According to PBEsol, Ni (Fm-3m, no. 225) has a magnetic moment per atom of 0.66 μ_B/atom. In experiments on it, the saturation moment per atom is 0.62 μB (experimental value quoted from the CRC Handbook).

At the LAK level, Sr2TiRuO6 (I4/m, no. 87) shows a magnetic moment per atom of 0.20 μ_B/atom.

At the PBE level, Fe2PtNi5 (P4/mmm, no. 123) shows a magnetic moment per atom of 1.19 μ_B/atom.

At the LDA level, MoVS2Se2 (P3m1, no. 156) shows a magnetic moment per atom of 0.08 μ_B/atom.